Relaxed structures from a DFT study of B on O's site in SiO2 (P3221)

They can include metastable forms and reference structures, such as a clean host or a free molecule. Learned potentials proposed many of the starting structures, and made any amorphous part.

A periodic cell (48 O and 24 Si atoms), relaxed in r2SCAN:
72
Lattice="-4.9196 -8.521 0 -9.8392 0 0 0 0 -10.8317" pbc="T T T"
O -11.988 -6.023 -10.196
O -7.068 -6.023 -10.196
O -9.528 -1.762 -10.196
O -4.609 -1.762 -10.196
O -9.528 -6.761 -9.662
O -4.608 -6.761 -9.662
O -7.068 -2.5 -9.662
O -2.148 -2.5 -9.662
Si -10.991 -6.526 -9.026
Si -6.072 -6.526 -9.026
Si -8.531 -2.265 -9.026
Si -3.612 -2.265 -9.026
O -11.519 -7.91 -8.391
O -6.6 -7.91 -8.391
O -9.059 -3.65 -8.391
O -4.14 -3.65 -8.391
O -10.929 -5.411 -7.857
O -6.009 -5.411 -7.857
O -8.469 -1.15 -7.857
O -3.55 -1.15 -7.857
Si -9.995 -4.26 -7.221
Si -5.075 -4.26 -7.221
Si -7.535 0 -7.221
Si -2.615 0 -7.221
O -13.388 -7.369 -6.587
O -8.469 -7.369 -6.587
O -10.929 -3.109 -6.587
O -6.009 -3.109 -6.587
O -9.062 -4.872 -6.05
O -4.143 -4.872 -6.05
O -6.603 -0.611 -6.05
O -1.683 -0.611 -6.05
Si -8.532 -6.256 -5.416
Si -3.612 -6.256 -5.416
Si -6.072 -1.996 -5.416
Si -1.152 -1.996 -5.416
O -11.988 -6.023 -4.78
O -7.068 -6.023 -4.78
O -9.528 -1.762 -4.78
O -4.609 -1.762 -4.78
O -9.528 -6.761 -4.246
O -4.608 -6.761 -4.246
O -7.068 -2.5 -4.246
O -2.148 -2.5 -4.246
Si -10.991 -6.526 -3.611
Si -6.072 -6.526 -3.611
Si -8.531 -2.265 -3.611
Si -3.612 -2.265 -3.611
O -11.519 -7.91 -2.975
O -6.6 -7.91 -2.975
O -9.059 -3.65 -2.975
O -4.14 -3.65 -2.975
O -10.929 -5.41 -2.441
O -6.009 -5.411 -2.441
O -3.55 -1.15 -2.441
O -8.469 -1.15 -2.441
Si -9.995 -4.26 -1.805
Si -5.075 -4.26 -1.805
Si -7.535 0 -1.805
Si -2.615 0 -1.805
O -13.388 -7.369 -1.171
O -8.469 -7.369 -1.171
O -10.929 -3.108 -1.171
O -6.009 -3.108 -1.171
O -9.062 -4.871 -0.634
O -4.143 -4.871 -0.634
O -6.603 -0.611 -0.634
O -1.683 -0.611 -0.634
Si -8.532 -6.256 0
Si -3.612 -6.256 0
Si -6.072 -1.996 0
Si -1.153 -1.996 0

A periodic cell (1 B, 47 O and 24 Si atoms, atomic moments summing to 0.4 μB), relaxed in r2SCAN with forces of up to 0.23 eV/Å left:
72
Lattice="-4.9196 -8.521 0 -9.8392 0 0 0 0 -10.8317" pbc="T T T"
Si -3.768 -6.063 -10.675
O -7.182 -6.303 -10.647
Si -10.845 -2.22 -10.561
O -4.643 -1.662 -10.181
O -12.127 -5.892 -10.052
O -7.074 -2.59 -10.055
O -9.658 -6.836 -9.939
O -2.262 -2.63 -9.66
O -9.586 -2.019 -9.568
O -4.851 -6.287 -9.513
Si -6.464 -6.267 -9.175
Si -10.955 -6.414 -9.094
Si -3.681 -2.237 -9.01
Si -8.176 -2.374 -8.931
O -6.741 -7.72 -8.458
O -4.276 -3.543 -8.316
O -11.42 -7.688 -8.243
O -8.278 -3.889 -8.158
O -10.571 -5.207 -8.086
B -6.946 -4.751 -8.027
O -3.535 -1.09 -7.885
O -7.801 -1.354 -7.77
Si -7.546 -8.435 -7.273
Si -9.652 -4.264 -7.203
Si -5.34 -4.055 -7.173
Si -12.219 -8.487 -7.104
O -10.386 -2.885 -6.856
O -13.477 -7.649 -6.561
O -8.536 -7.422 -6.486
O -4.504 -5.192 -6.354
O -5.567 -2.819 -6.151
O -1.567 -0.53 -6.209
O -9.08 -4.923 -5.875
O -6.323 -0.319 -5.869
Si -3.814 -6.381 -5.559
Si -10.88 -1.932 -5.627
Si -8.638 -6.368 -5.272
Si -5.879 -1.67 -5.1
O -12.172 -5.991 -5.014
O -2.252 -2.68 -4.853
O -9.629 -1.649 -4.658
O -7.221 -6.212 -4.557
O -4.684 -6.806 -4.266
O -4.521 -1.389 -4.262
O -9.771 -6.761 -4.202
O -7.082 -2.151 -4.137
Si -11.247 -6.306 -3.725
Si -3.37 -2.397 -3.718
Si -6.073 -6.563 -3.491
Si -8.562 -2.065 -3.518
O -4.041 -3.783 -3.229
O -8.967 -3.494 -2.9
O -11.84 -7.516 -2.846
O -11.166 -4.95 -2.831
O -6.41 -7.916 -2.703
O -5.972 -5.328 -2.46
O -2.678 -1.712 -2.438
O -8.592 -0.968 -2.332
Si -4.963 -4.184 -1.953
Si -9.957 -4.333 -1.948
Si -12.611 -8.317 -1.684
Si -2.26 -0.355 -1.679
O -5.753 -2.86 -1.456
O -9.143 -5.58 -1.364
O -8.5 -8.121 -1.127
O -13.577 -7.339 -0.849
O -10.513 -3.413 -0.756
O -4.086 -4.732 -0.712
O -6.59 -0.463 -0.691
O -1.285 -0.818 -0.474
Si -8.639 -6.707 -0.35
Si -5.985 -1.876 -0.199

A periodic cell (1 B, 47 O and 24 Si atoms, charge +1), relaxed in r2SCAN with forces of up to 0.46 eV/Å left:
72
Lattice="-4.9196 -8.521 0 -9.8392 0 0 0 0 -10.8317" pbc="T T T"
Si -3.773 -6.27 -10.809
Si -6.186 -2.063 -10.828
B -7.715 -4.382 -10.384
Si -8.566 -7.595 -10.304
O -12.199 -5.97 -10.128
O -7.443 -2.932 -9.976
O -2.424 -2.439 -10.023
O -9.764 -1.583 -9.992
O -9.722 -6.547 -9.799
O -4.992 -1.838 -9.807
O -4.827 -6.724 -9.67
O -7.047 -5.341 -9.717
Si -11.128 -6.461 -9.04
Si -8.745 -2.289 -8.993
Si -3.623 -2.212 -8.982
Si -5.934 -6.069 -8.685
O -11.535 -7.902 -8.441
O -9.24 -3.693 -8.414
O -3.93 -3.606 -8.246
O -6.604 -7.32 -7.924
O -8.233 -1.289 -7.886
O -3.255 -1.068 -7.917
O -11.095 -5.418 -7.803
Si -4.915 -4.455 -7.274
Si -10.126 -4.304 -7.178
Si -7.329 -0.116 -7.207
Si -7.468 -8.406 -7.083
O -5.976 -3.428 -6.583
O -10.963 -3.085 -6.554
O -8.63 -7.537 -6.377
O -13.122 -7.614 -6.334
O -6.258 -0.827 -6.255
O -3.989 -5.108 -6.118
O -9.138 -4.942 -6.084
O -1.548 -0.56 -6.005
Si -5.897 -2.205 -5.513
Si -8.57 -6.274 -5.367
Si -10.883 -1.963 -5.387
Si -13.31 -6.39 -5.291
O -7.032 -5.963 -4.952
O -4.395 -2.041 -4.955
O -9.36 -1.821 -4.87
O -11.95 -6.018 -4.492
O -6.896 -2.476 -4.271
O -4.604 -6.806 -4.218
O -9.446 -6.688 -4.082
O -1.952 -2.441 -4.137
Si -6.095 -6.454 -3.723
Si -8.378 -2.271 -3.668
Si -3.486 -2.325 -3.657
Si -10.873 -6.488 -3.364
O -6.761 -7.784 -3.129
O -8.866 -3.662 -3.001
O -3.982 -3.688 -2.949
O -11.398 -7.868 -2.705
O -6.038 -5.298 -2.585
O -3.623 -1.136 -2.567
O -8.39 -1.14 -2.507
O -10.639 -5.421 -2.169
Si -7.588 -8.499 -1.966
Si -5.044 -4.249 -1.887
Si -12.5 -8.512 -1.727
Si -9.686 -4.207 -1.72
O -5.941 -3.05 -1.227
O -8.527 -7.466 -1.129
O -13.498 -7.402 -1.125
O -10.659 -3.09 -1.118
O -1.576 -0.613 -0.949
O -4.28 -4.894 -0.636
O -8.58 -4.561 -0.554
O -6.826 -0.679 -0.445
Si -1.21 -1.919 -0.106

A periodic cell (1 B, 47 O and 24 Si atoms, atomic moments summing to 0.4 μB), relaxed in r2SCAN with forces of up to 0.42 eV/Å left:
72
Lattice="-4.9196 -8.521 0 -9.8392 0 0 0 0 -10.8317" pbc="T T T"
Si -5.934 -1.961 -10.821
Si -8.381 -6.32 -10.686
O -11.936 -6.154 -10.275
O -4.472 -1.495 -10.336
O -9.264 -1.86 -10.231
O -6.992 -5.966 -9.945
O -4.55 -6.871 -9.666
O -1.998 -2.389 -9.713
O -9.474 -6.726 -9.565
O -6.758 -2.568 -9.416
Si -3.477 -2.068 -9.169
Si -10.969 -6.497 -9.03
Si -8.38 -2.272 -8.956
Si -5.916 -6.564 -8.805
O -4.242 -3.413 -8.722
O -6.479 -8.056 -8.4
O -11.462 -7.834 -8.269
O -8.943 -3.639 -8.342
O -10.986 -5.267 -7.977
Si -5.68 -3.545 -7.972
O -3.486 -1.097 -7.894
O -8.319 -1.151 -7.82
B -5.742 -5.349 -7.303
Si -10.025 -4.2 -7.255
Si -7.475 -8.491 -7.212
Si -12.446 -8.431 -7.14
O -5.856 -2.42 -6.839
O -10.945 -3.013 -6.67
O -13.549 -7.396 -6.633
O -8.42 -7.312 -6.643
O -4.761 -5.149 -6.241
O -9.18 -4.847 -6.053
O -1.735 -0.579 -5.956
O -6.702 -0.32 -5.804
Si -3.912 -6.293 -5.469
Si -8.651 -6.247 -5.449
Si -1.213 -1.999 -5.407
Si -6.062 -1.75 -5.392
O -12.308 -5.96 -4.766
O -9.596 -1.833 -4.746
O -7.305 -5.97 -4.618
O -4.66 -1.61 -4.619
O -9.799 -6.82 -4.471
O -7.092 -2.545 -4.424
O -4.816 -6.852 -4.252
O -2.239 -2.574 -4.293
Si -11.186 -6.52 -3.712
Si -8.514 -2.361 -3.673
Si -6.234 -6.54 -3.564
Si -3.647 -2.29 -3.555
O -11.6 -7.909 -2.978
O -6.76 -7.943 -2.991
O -8.961 -3.763 -3.015
O -4.243 -3.686 -3.001
O -10.919 -5.431 -2.536
O -8.42 -1.272 -2.48
O -6.061 -5.467 -2.357
O -3.464 -1.304 -2.281
Si -9.88 -4.406 -1.845
Si -5.072 -4.338 -1.774
Si -7.582 -0.068 -1.824
Si -2.518 -0.118 -1.716
O -13.457 -7.469 -1.19
O -10.744 -3.256 -1.11
O -5.936 -3.174 -1.036
O -8.278 -7.569 -0.873
O -1.346 -0.701 -0.772
O -8.917 -5.063 -0.723
O -4.075 -4.957 -0.672
O -6.698 -0.695 -0.598
Si -13.439 -6.356 -0.012
Si -10.752 -2.057 -0.041

A periodic cell (1 B, 47 O and 24 Si atoms, charge +2, atomic moments summing to 0.7 μB), relaxed in r2SCAN with forces of up to 0.20 eV/Å left:
72
Lattice="-4.9196 -8.521 0 -9.8392 0 0 0 0 -10.8317" pbc="T T T"
Si -8.434 -6.304 -10.744
O -11.883 -6.089 -10.286
O -9.28 -1.928 -10.25
O -4.463 -1.521 -10.339
O -6.998 -5.942 -10.017
O -1.984 -2.413 -9.681
O -9.438 -6.709 -9.55
O -4.482 -6.72 -9.623
O -6.73 -2.621 -9.384
Si -3.453 -2.05 -9.172
Si -5.94 -6.596 -8.993
Si -10.939 -6.47 -9.028
Si -8.424 -2.3 -8.958
O -4.266 -3.387 -8.67
O -6.452 -7.933 -8.29
O -11.461 -7.823 -8.317
O -8.872 -3.68 -8.283
Si -5.764 -3.383 -8.103
O -10.971 -5.264 -7.949
O -8.317 -1.14 -7.881
O -3.488 -1.041 -7.926
B -5.437 -5.303 -7.389
Si -12.411 -8.454 -7.187
Si -7.507 -8.463 -7.159
Si -10.014 -4.202 -7.212
O -10.914 -2.978 -6.68
O -6.099 -2.668 -6.747
O -13.524 -7.45 -6.619
O -8.416 -7.249 -6.633
O -4.713 -5.255 -6.321
O -9.2 -4.845 -5.986
O -1.762 -0.572 -5.936
O -6.625 -0.373 -5.895
Si -3.828 -6.406 -5.415
Si -8.665 -6.242 -5.384
Si -1.197 -1.987 -5.396
Si -6.097 -1.796 -5.351
O -12.248 -6.006 -4.771
O -9.578 -1.781 -4.75
O -4.626 -1.692 -4.725
O -7.261 -5.96 -4.646
O -9.754 -6.863 -4.378
O -2.207 -2.593 -4.287
O -7.095 -2.481 -4.296
O -4.81 -6.822 -4.242
Si -11.166 -6.567 -3.659
Si -8.563 -2.337 -3.623
Si -3.634 -2.308 -3.59
Si -6.239 -6.543 -3.543
O -4.257 -3.7 -3.051
O -11.657 -7.954 -2.977
O -6.751 -7.956 -2.995
O -9.034 -3.763 -3.04
O -10.954 -5.476 -2.486
O -8.516 -1.275 -2.399
O -6.062 -5.482 -2.334
O -3.496 -1.302 -2.321
Si -9.934 -4.397 -1.854
Si -5.069 -4.33 -1.807
Si -7.631 -0.08 -1.794
Si -2.548 -0.125 -1.736
O -13.467 -7.453 -1.14
O -10.82 -3.248 -1.144
O -5.947 -3.175 -1.059
O -8.315 -7.549 -0.918
O -8.953 -5.014 -0.719
O -4.053 -4.902 -0.688
O -1.413 -0.691 -0.723
O -6.726 -0.695 -0.566
Si -10.782 -2.074 -0.059
Si -13.366 -6.278 -0.044
Si -5.911 -1.952 -0.045

A periodic cell (1 B, 107 O and 54 Si atoms, charge +2, atomic moments summing to 0.7 μB), relaxed in r2SCAN:
162
Lattice="7.3794 -4.2605 -10.8317 0 8.521 -10.8317 7.3794 4.2605 10.8317" pbc="T T T"
O 8.701 5.283 -17.42
O 5.638 3.652 -16.801
Si 8.485 6.364 -16.275
Si 6.196 2.254 -16.206
O 7.654 2.511 -15.572
O 5.099 6.68 -15.449
O 7.544 5.907 -15.074
Si 10.944 6.413 -14.546
Si 8.667 2.013 -14.417
Si 6.137 6.174 -14.323
O 10.427 5.009 -13.939
O 8.125 0.64 -13.76
O 5.691 4.777 -13.647
O 11.084 7.482 -13.339
O 8.745 3.121 -13.241
O 6.291 7.315 -13.2
Si 9.684 4.313 -12.685
Si 7.229 -0.032 -12.609
Si 4.623 4.204 -12.579
O 3.745 5.413 -12.007
O 6.308 1.097 -11.861
O 8.756 5.392 -11.934
O 10.773 3.717 -11.643
O 13.101 7.781 -11.574
O 8.173 -0.645 -11.451
O 3.242 7.914 -11.46
O 8.234 7.937 -11.515
O 5.399 3.529 -11.301
Si 6.294 2.312 -10.836
Si 3.761 6.527 -10.829
Si 8.728 6.567 -10.825
O 7.725 2.817 -10.332
O 5.243 6.733 -10.227
O 10.199 6.791 -10.204
O 10.194 1.93 -9.791
O 7.753 -2.566 -9.68
O 2.798 5.99 -9.65
O 7.724 6.116 -9.641
O 12.655 6.075 -9.603
O 5.484 1.652 -9.354
Si 8.759 2.257 -9.199
Si 6.311 -2.402 -9.022
Si 1.33 6.233 -9.029
Si 6.251 6.331 -9.03
Si 11.174 6.29 -9.02
Si 3.79 2.018 -8.895
O 7.955 0.901 -8.711
O 10.656 4.904 -8.385
O 3.268 9.161 -8.36
O 5.762 4.943 -8.349
O 13.137 9.06 -8.325
O 8.199 9.188 -8.323
O 3.42 0.625 -8.206
Si 6.468 0.863 -8.114
O 3.913 3.211 -7.852
O 8.761 3.211 -7.917
O 6.264 7.466 -7.885
O 1.44 7.326 -7.848
O 11.18 7.402 -7.842
B 6.82 -1.08 -7.434
Si 9.695 4.341 -7.22
Si 4.782 4.419 -7.184
Si 2.36 8.479 -7.219
Si 12.119 8.505 -7.164
Si 7.204 8.585 -7.2
O 11.217 1.226 -6.652
O 6.137 1.567 -6.747
O 13.65 5.439 -6.579
O 3.788 5.537 -6.616
O 8.733 5.486 -6.632
O 6.26 9.74 -6.598
O 11.252 9.741 -6.612
O 7.548 -1.058 -6.369
O 3.209 -0.618 -5.953
O 0.757 3.688 -6.04
O 10.567 3.693 -6.03
O 8.095 7.948 -6.009
O 3.274 7.975 -5.992
O 5.65 3.897 -5.918
Si 3.684 -2.039 -5.353
Si 1.284 2.312 -5.391
Si 11.115 2.294 -5.438
Si 6.168 2.476 -5.371
Si 3.761 6.574 -5.365
Si 8.655 6.557 -5.422
O 9.858 -1.581 -4.839
O 12.552 2.541 -4.751
O 7.655 2.551 -4.783
O 10.132 6.756 -4.802
O 2.73 2.553 -4.722
O 5.214 6.764 -4.701
O 4.99 10.424 -4.404
O 10.09 1.725 -4.319
O 5.19 1.797 -4.297
O 7.687 5.987 -4.262
O 10 10.166 -4.306
O 2.742 6.033 -4.235
O 12.582 6 -4.207
Si 3.742 1.996 -3.593
Si 8.655 1.978 -3.632
Si 13.566 2.012 -3.611
Si 6.241 6.195 -3.585
Si 11.094 6.222 -3.621
Si 8.587 10.475 -3.592
O 8.069 0.587 -3.06
O 3.245 0.58 -3.001
O 13.054 0.618 -2.991
O 5.727 4.776 -3.011
O 10.583 4.83 -2.991
O 8.08 9.088 -2.959
O 8.785 3.024 -2.405
O 3.841 3.066 -2.387
O 13.647 3.109 -2.411
O 11.105 7.331 -2.437
O 8.766 11.584 -2.432
O 6.344 7.233 -2.348
Si 2.317 -0.035 -1.825
Si 7.226 -0.012 -1.81
Si 12.144 -0.025 -1.824
Si 4.806 4.221 -1.802
Si 9.714 4.19 -1.789
Si 7.263 8.414 -1.745
O 1.383 1.132 -1.205
O 6.307 1.134 -1.151
O 3.905 5.418 -1.204
O 8.785 5.31 -1.098
O 11.334 1.131 -1.049
O 6.319 9.509 -1.042
O 8.321 7.846 -0.651
O 5.745 3.639 -0.627
O 10.71 3.629 -0.632
Si 3.891 6.608 -0.119
Si 1.374 2.232 -0.035
Si 6.268 2.256 0.013
Si 8.777 6.461 0.024
Si 6.263 10.726 0.011
Si 11.201 2.267 0.071
O 2.811 2.48 0.629
O 7.736 2.495 0.638
O 10.299 6.609 0.646
O 5.333 6.816 0.565
O 7.722 11.032 0.637
O 12.643 2.567 0.814
O 5.276 1.766 1.194
O 10.193 1.786 1.227
O 7.783 6.066 1.231
Si 3.812 2.009 1.816
Si 8.716 2.027 1.831
Si 6.274 6.298 1.78
O 5.695 4.912 2.357
O 8.146 9.123 2.434
O 3.831 3.163 2.951
O 8.79 3.192 2.955
O 6.275 7.389 2.973
Si 4.776 4.331 3.551
Si 7.202 8.544 3.614
Si 9.701 4.279 3.695
O 8.789 5.471 4.258
O 5.737 3.752 4.713
Si 6.14 2.344 5.386
O 7.55 2.518 6.143
O 7.645 6.047 6.575

A periodic cell (1 B, 47 O and 24 Si atoms, charge +2, atomic moments summing to 0.6 μB), relaxed in r2SCAN with forces of up to 0.34 eV/Å left:
72
Lattice="-4.9196 -8.521 0 -9.8392 0 0 0 0 -10.8317" pbc="T T T"
Si -8.448 -6.635 -10.817
Si -3.761 -6.238 -10.825
O -12.135 -6.125 -10.162
O -7.617 -2.772 -10.048
O -2.502 -2.569 -10.021
B -8.058 -4.241 -9.853
O -9.648 -6.926 -9.793
O -5.068 -1.911 -9.817
O -9.981 -1.387 -9.79
O -4.892 -6.531 -9.706
O -7.181 -5.171 -9.374
Si -11.082 -6.677 -9.094
Si -3.701 -2.253 -8.992
Si -8.826 -2.112 -8.993
O -9.134 -3.755 -8.716
Si -5.953 -6.028 -8.589
O -11.573 -8.049 -8.425
O -3.952 -3.592 -8.153
O -3.293 -0.985 -8.091
O -6.631 -7.361 -7.991
O -10.918 -5.552 -7.938
O -8.346 -1.314 -7.732
Si -9.95 -4.451 -7.331
Si -4.963 -4.421 -7.188
Si -7.423 -8.483 -7.126
Si -7.407 -0.102 -7.125
O -10.719 -3.194 -6.724
O -6.075 -3.372 -6.611
O -13.154 -7.468 -6.387
O -8.864 -5.066 -6.339
O -8.504 -7.688 -6.229
O -1.446 -0.739 -6.173
O -6.404 -0.781 -6.091
O -4.063 -5.002 -5.979
Si -5.949 -2.2 -5.487
Si -10.811 -2.121 -5.486
Si -8.448 -6.32 -5.376
Si -13.308 -6.31 -5.255
O -4.405 -2.042 -5.064
O -6.939 -5.996 -4.883
O -9.347 -2.032 -4.817
O -11.92 -5.914 -4.521
O -1.986 -2.613 -4.323
O -6.849 -2.553 -4.192
O -4.515 -6.83 -4.145
O -9.433 -6.504 -4.117
Si -3.496 -2.395 -3.785
Si -6.016 -6.523 -3.653
Si -8.326 -2.311 -3.595
Si -10.861 -6.379 -3.383
O -6.652 -7.901 -3.12
O -4.066 -3.716 -3.056
O -11.403 -7.743 -2.712
O -8.7 -3.654 -2.748
O -3.575 -1.199 -2.688
O -8.38 -1.058 -2.583
O -6.002 -5.42 -2.461
O -10.657 -5.319 -2.148
Si -2.712 -0.017 -2.032
Si -5.025 -4.268 -1.889
Si -12.503 -8.448 -1.767
Si -9.681 -4.179 -1.6
O -8.629 -7.388 -1.413
O -5.968 -3.104 -1.231
O -13.557 -7.419 -1.105
O -10.472 -2.969 -0.943
O -1.825 -0.587 -0.8
O -4.107 -4.831 -0.693
O -6.795 -0.658 -0.526
O -8.727 -4.827 -0.265
Si -6.23 -2.067 -0.053
Si -1.317 -1.867 0.001

A periodic cell (1 B, 107 O and 54 Si atoms, charge +2, atomic moments summing to 0.6 μB), relaxed in r2SCAN with forces of up to 0.14 eV/Å left:
162
Lattice="7.3794 -4.2605 -10.8317 0 8.521 -10.8317 7.3794 4.2605 10.8317" pbc="T T T"
O 8.68 5.331 -17.382
O 5.757 3.656 -16.958
Si 6.26 2.296 -16.258
O 7.736 2.553 -15.659
O 7.712 5.939 -15.002
Si 8.688 2.041 -14.458
Si 11.158 6.177 -14.463
Si 6.24 6.26 -14.43
O 8.133 0.632 -13.9
O 10.576 4.821 -13.824
O 5.671 4.919 -13.731
O 11.185 7.325 -13.326
O 6.277 7.441 -13.336
O 8.674 3.113 -13.24
Si 7.23 -0.023 -12.751
Si 4.66 4.328 -12.631
Si 9.607 4.298 -12.645
O 6.21 1.096 -12.127
O 3.75 5.464 -11.969
O 8.68 5.474 -12.038
O 8.132 -0.522 -11.518
O 12.972 7.98 -11.5
O 5.504 3.592 -11.432
O 10.521 3.729 -11.442
O 3.144 7.949 -11.407
O 7.984 7.919 -11.355
Si 6.053 2.173 -10.967
Si 10.988 2.308 -10.852
Si 13.527 6.579 -10.9
Si 8.584 6.526 -10.809
Si 3.671 6.563 -10.779
Si 8.533 -1.885 -10.748
O 10.036 6.801 -10.17
O 4.691 1.494 -10.08
O 5.129 6.745 -10.113
O 7.257 2.318 -9.954
O 9.862 1.756 -9.842
O 12.512 5.993 -9.79
O 7.598 5.936 -9.669
O 2.651 6.014 -9.652
O 7.407 -2.155 -9.609
O 5.121 -0.839 -9.386
Si 11.121 6.352 -9.06
Si 8.535 1.993 -8.988
Si 3.519 2.17 -9.027
Si 6.164 6.216 -8.987
Si 1.175 6.253 -9.049
Si 6.298 -1.679 -8.529
O 8.096 9.042 -8.382
O 3.102 9.088 -8.425
O 5.65 4.818 -8.349
O 10.608 5.056 -8.258
O 8.208 0.626 -8.213
O 11.367 7.607 -8.075
O 5.579 -3.02 -8.001
O 8.715 3.213 -7.962
O 4.037 2.916 -7.759
O 1.238 7.325 -7.843
O 6.264 7.296 -7.789
Si 9.637 4.304 -7.214
Si 7.203 8.449 -7.166
Si 2.217 8.451 -7.232
Si 7.256 -0.066 -7.099
Si 4.84 4.201 -7.107
Si 12.133 8.659 -7.142
O 6.304 9.635 -6.553
O 11.108 1.09 -6.53
O 3.778 5.249 -6.514
O 8.632 5.354 -6.521
O 13.649 5.364 -6.513
O 6.358 1.102 -6.407
O 3.421 -0.696 -6.318
O 11.02 9.474 -6.299
O 0.825 3.594 -6.174
O 10.545 3.613 -6.07
O 3.216 7.81 -6.138
O 5.785 3.614 -5.951
O 8.177 7.867 -6.012
O 8.162 -0.692 -5.928
Si 1.351 2.226 -5.518
Si 8.694 -2.099 -5.362
Si 3.766 -1.995 -5.372
Si 11.103 2.255 -5.413
Si 3.751 6.467 -5.436
Si 8.66 6.471 -5.36
Si 6.269 2.239 -5.241
O 5.248 6.696 -4.882
O 10.188 -1.867 -4.826
O 5.274 -1.807 -4.829
O 2.778 2.461 -4.819
O 12.598 2.503 -4.848
O 10.153 6.57 -4.756
O 7.678 2.56 -4.506
O 10.168 1.807 -4.171
O 2.795 6.07 -4.197
O 12.666 6.135 -4.198
O 5.261 10.213 -4.22
O 5.192 1.742 -4.14
O 7.692 6.042 -4.143
O 10.143 10.62 -4.133
Si 13.621 1.942 -3.734
Si 3.708 2.024 -3.562
Si 6.183 6.287 -3.63
Si 11.194 6.27 -3.571
Si 8.634 10.658 -3.563
Si 8.769 2.044 -3.419
O 13.07 0.568 -3.087
O 8.176 9.212 -3.002
O 3.088 0.714 -2.864
O 5.678 4.93 -2.931
O 8.225 0.678 -2.779
O 10.862 4.901 -2.74
O 6.17 7.5 -2.562
O 13.742 3.032 -2.535
O 3.738 3.21 -2.471
O 11.109 7.467 -2.483
O 8.588 11.733 -2.358
O 9.027 3.111 -2.185
Si 12.11 -0.016 -1.934
Si 7.142 8.605 -1.915
Si 7.155 0.04 -1.751
Si 4.691 4.324 -1.806
Si 2.168 0.074 -1.694
Si 9.909 4.309 -1.599
O 11.114 1.181 -1.397
O 6.253 9.782 -1.28
O 6.156 1.171 -1.181
O 3.766 5.496 -1.209
O 1.208 1.17 -0.993
O 9.034 5.432 -0.886
O 8.002 7.893 -0.739
O 5.587 3.676 -0.623
O 10.919 3.695 -0.267
Si 11.216 1.89 0.048
Si 6.073 2.271 0.001
Si 8.512 6.629 0.069
O 7.585 11.079 0.618
O 7.544 2.455 0.653
O 2.602 2.57 0.746
O 5.002 6.784 0.749
B 11.606 4.302 0.949
O 9.806 7.144 0.934
O 9.997 1.623 1.047
O 7.467 6.007 1.107
O 5.073 1.765 1.157
Si 8.56 1.88 1.752
Si 3.631 1.98 1.841
Si 6.041 6.238 1.845
O 10.54 4.804 2.101
O 7.99 9.117 2.362
O 5.561 4.832 2.466
O 8.756 3.033 2.886
O 6.195 7.325 3.029
O 3.73 3.035 3.058
Si 9.708 4.144 3.497
Si 7.155 8.488 3.597
Si 4.66 4.203 3.657
O 8.936 5.41 4.085
O 5.642 3.608 4.792
Si 6.216 2.245 5.428
O 7.675 2.571 6.042
O 7.677 5.926 6.404

A periodic cell (1 B, 47 O and 24 Si atoms, charge +2, net moment 1 μB), relaxed in HSE06 with forces of up to 0.24 eV/Å left:
72
Lattice="-4.9196 -8.521 0 -9.8392 0 0 0 0 -10.8317" pbc="T T T"
Si -8.441 -6.317 -10.753
O -11.9 -6.088 -10.276
O -4.469 -1.512 -10.336
O -9.287 -1.933 -10.234
O -7.019 -5.947 -10.008
O -1.998 -2.41 -9.692
O -9.456 -6.708 -9.57
O -4.505 -6.718 -9.63
O -6.737 -2.617 -9.384
Si -3.46 -2.043 -9.178
Si -5.955 -6.595 -8.998
Si -10.946 -6.459 -9.029
Si -8.428 -2.3 -8.946
O -4.267 -3.372 -8.658
O -6.448 -7.921 -8.276
O -11.46 -7.803 -8.304
O -8.866 -3.672 -8.264
Si -5.763 -3.37 -8.106
O -10.965 -5.25 -7.961
O -8.306 -1.126 -7.89
O -3.482 -1.032 -7.939
B -5.426 -5.29 -7.393
Si -7.501 -8.47 -7.16
Si -12.402 -8.45 -7.183
Si -10.008 -4.206 -7.209
O -10.913 -2.996 -6.669
O -6.101 -2.679 -6.742
O -13.518 -7.458 -6.608
O -8.408 -7.265 -6.626
O -4.703 -5.255 -6.329
O -9.188 -4.86 -5.998
O -1.756 -0.591 -5.95
O -6.618 -0.381 -5.901
Si -3.83 -6.408 -5.417
Si -8.669 -6.254 -5.388
Si -1.201 -2.001 -5.396
Si -6.106 -1.802 -5.352
O -12.261 -6.003 -4.762
O -9.594 -1.784 -4.736
O -4.643 -1.699 -4.719
O -7.277 -5.961 -4.639
O -9.771 -6.861 -4.395
O -4.824 -6.815 -4.256
O -2.225 -2.593 -4.299
O -7.111 -2.483 -4.308
Si -11.169 -6.557 -3.661
Si -8.567 -2.327 -3.622
Si -3.64 -2.299 -3.591
Si -6.243 -6.53 -3.546
O -11.643 -7.94 -2.963
O -6.739 -7.94 -2.985
O -9.023 -3.749 -3.027
O -4.251 -3.687 -3.036
O -10.946 -5.463 -2.5
O -8.501 -1.262 -2.407
O -6.052 -5.467 -2.347
O -3.49 -1.287 -2.335
Si -9.925 -4.396 -1.857
Si -5.058 -4.328 -1.803
Si -7.615 -0.079 -1.793
Si -2.534 -0.126 -1.74
O -13.452 -7.466 -1.125
O -10.807 -3.262 -1.127
O -5.941 -3.189 -1.044
O -8.305 -7.567 -0.912
O -8.946 -5.034 -0.738
O -4.048 -4.914 -0.693
O -1.404 -0.707 -0.736
O -6.719 -0.716 -0.57
Si -10.784 -2.082 -0.055
Si -13.375 -6.286 -0.039
Si -5.904 -1.966 -0.04
